At the DFT (PBEsol) level, Ta$_{2}$Ru$_{2}$IrCo$_{3}$ [C2/m, no. 12] shows an energy of formation of -0.3 eV/atom. At the rev-vdW-DF2 level, moschelite (HgI) [I4/mmm] (at 1 GPa) shows a calculated smallest direct gap of 1.574 eV. At the DFT (PBE) level, BeZn$_{2}$S$_{2}$Se [P3m1, no. 156] shows a volume of 19 Å³/atom. According to SevenNet-l3i5 (machine-learned potential), Co$_{9}$Al$_{2}$Ge [P$\bar{3}$m1, no. 164] has a bulk modulus of 158 GPa. According to DFT (PBEsol), TaNb3N4 [P-6m2] (+1.5% biaxial strain in the (10-10) plane) has a density of states within about 0.2 eV of the Fermi level of 0.194 states/eV per atom, an energy relative to the unstrained cell of 9.724 meV/atom and a mean in-plane stress, positive in tension of 9.943 GPa. According to DFT (PBEsol), InGaPAs [P3m1, no. 156] has an energy of formation of -0.3 eV/atom. In experiments on unstrained MnSi (P213), the density is 5.9 g/cm³ (288 K). At the DFT (PBE) level, B20 MnSi [P2$_{1}$3, no. 198] (-1% biaxial strain in the (001) plane) shows a density of 6.023 g/cm³, a mean distance to the nearest neighbour of 2.278 Å, a shortest distance from Mn to its first shell of neighbours of 2.278 Å, a longest distance from Mn to its first shell of neighbours of 2.784 Å and a strain normal to the (001) plane of 0.600 %. According to SevenNet-l3i5 (machine-learned potential), PdNiAg$_{2}$ [Pmmm, no. 47] (+0.8% biaxial strain in the (010) plane) has an energy relative to the unstrained cell of 0.840 meV/atom and a mean in-plane stress, positive in tension of 1.034 GPa. At the PBE+U level, V9Ag3O16 [P-4m2] shows a lattice constant a of 6.160 Å and a lattice constant c of 8.934 Å. According to PET-OMat-S (machine-learned potential), Li$_{2}$RhGa [F$\bar{4}$3m, no. 216] (+1.5% biaxial strain in the (001) plane) has an energy relative to the unstrained cell of 1.529 meV/atom and a mean in-plane stress, positive in tension of 1.234 GPa. At the rVV10 level, TlSe-type InGaSe2 [I4/mcm] (-3% biaxial strain in the (100) plane) shows a volume of 26 Å³/atom. According to SevenNet-l3i5 (machine-learned potential), ordered Al$_{0.5}$Ga$_{0.5}$N [P4/mmm, no. 123] has a shear modulus (Hill average) of 122.0 GPa, a Young's modulus (Hill average) of 314.2 GPa, an elastic constant C11 of 485.6 GPa, an elastic constant C12 of 58.98 GPa, an elastic constant C13 of 205.6 GPa and an elastic constant C33 of 311.9 GPa. In the lab, CoB (Pnma) shows a band gap of 0 eV (a metal, no gap). According to r2SCAN meta-GGA, CoB [Cmcm, no. 63] has a calculated band gap of 0.0 eV. As measured, Au (Fm-3m) has a volume of 16.96 Å³/atom (diffraction). According to DFT (PBEsol), Au [Fm$\bar{3}$m, no. 225] (remark: doubtful) has a volume of 17 Å³/atom. At the DFT (PBEsol) level, BaFe$_{2}$P$_{2}$I$_{2}$ [Immm, no. 71] (spins alternating (001) planes) shows a net moment of 0.0 μB/atom. At the SevenNet-0 (machine-learned potential) level, Pt2AuAg [Pmm2] (remark: without LO-TO splitting) shows a top optical phonon of 166 cm-1. Experimentally, SiZrO4 (I41/amd) has a volume of 10.99 Å³/atom (diffraction). According to DFT-LDA, SiZrO4 [Pmmn] has a volume of 10 Å³/atom. As measured, Ni2In (P63/mmc) has a = 4.179, c = 5.131 Å (ε, NiAs (B8) type, 33.3 at.% In). According to DFT (PBE), hexagonal Ni$_{2}$In has a density of 9.077 g/cm³, a mean distance to the nearest neighbour of 2.539 Å, a lattice constant a of 4.320 Å, a lattice constant c of 5.257 Å and a mean distance from the In site to its 11 nearest neighbours of 2.696 Å. According to r2SCAN meta-GGA, Ag$_{4}$CuInSn$_{2}$ [Pm, no. 6] (-1% biaxial strain in the (010) plane) has a density of states within about 0.2 eV of the Fermi level of 0.286 states/eV per atom and a mean in-plane stress, positive in tension of -0.883 GPa. In experiments on ZnO (P63mc), the shear modulus is 44.2 GPa (zincite, polycrystal, 298 K, 99% dense, ultrasonic interferometry), the Young's modulus is 120 GPa (303 K), the C11 is 209 GPa (zincite, single crystal, 298 K), the C12 is 121.1 GPa (single crystal) and the C13 is 105.1 GPa (single crystal, 300 K). According to DFT-LDA, wurtzite ZnO has a shear modulus (Hill average) of 41.06 GPa, a Young's modulus (Hill average) of 113.6 GPa, an elastic constant C11 of 219.3 GPa, an elastic constant C12 of 140.1 GPa and an elastic constant C13 of 126.3 GPa. At the WC level, θ-TaN [P$\bar{6}$m2, no. 187] (at 12 GPa) shows a density of states within about 0.2 eV of the Fermi level of 0.036 states/eV per atom. According to DFT-LDA, CuGeAs [F$\bar{4}$3m, no. 216] has an elastic constant C44 of 19.94 GPa, a Poisson's ratio (Hill average) of 0.382, a longitudinal speed of sound in a polycrystal of 4.479 km/s, a transverse speed of sound in a polycrystal of 1.956 km/s and an elastic Debye temperature of 256.8 K. When CsPbF3 (Pm-3m) is measured, the volume is 22.12 Å³/atom (diffraction). At the PET-MAD-S 1.6+D3(BJ) (machine-learned potential) level, cubic CsPbF3 [Pm-3m] shows a volume of 22 Å³/atom. Experiment gives SiO2 (phase not stated) a band gap of 9.0 eV (300 K). At the HSE06@PBE level, SiO2 [P6222] shows a calculated band gap of 7.4 eV. At the DFT-LDA level, W2Pt [Fm-3m] (on the lattice of W2Ni) (remark: without LO-TO splitting) shows a top optical phonon of 205 cm-1. At the r2SCAN meta-GGA level, HfNbO4 [R-3m] shows a density of states within about 0.2 eV of the Fermi level of 1.002 states/eV per atom. According to optB88-vdW, WMo3Te8 [Pm] has a density of states within about 0.4 eV of the Fermi level of 0.355 states/eV per atom. According to rev-vdW-DF2, AlBN$_{2}$ [Amm2, no. 38] (at 1 GPa) has a lattice constant a of 5.470 Å, a lattice constant b of 2.783 Å, a lattice constant c of 15.08 Å, a density of 2.856 g/cm³, a mean distance to the nearest neighbour of 1.572 Å and a shortest distance from N to its first shell of neighbours of 1.425 Å. According to DFT-LDA, GeSi5N8 [I-4] (-0.75% uniaxial strain along [110]) has an energy relative to the unstrained cell of 0.667 meV/atom and a uniaxial stress, positive in tension of -2.775 GPa. According to MACE-MPA-0 (machine-learned potential), Pb$_{2}$BiTaO$_{6}$ [P4/mmm, no. 123] has a volume of 16 Å³/atom. According to vdW-DF2, AgAuNi4Sn4 [Pm] has a density of states within about 0.2 eV of the Fermi level of 0.350 states/eV per atom. At the MACE-MPA-0 (machine-learned potential) level, Fe2PtNi5 [Cmmm] shows an energy of formation of -0.1 eV/atom.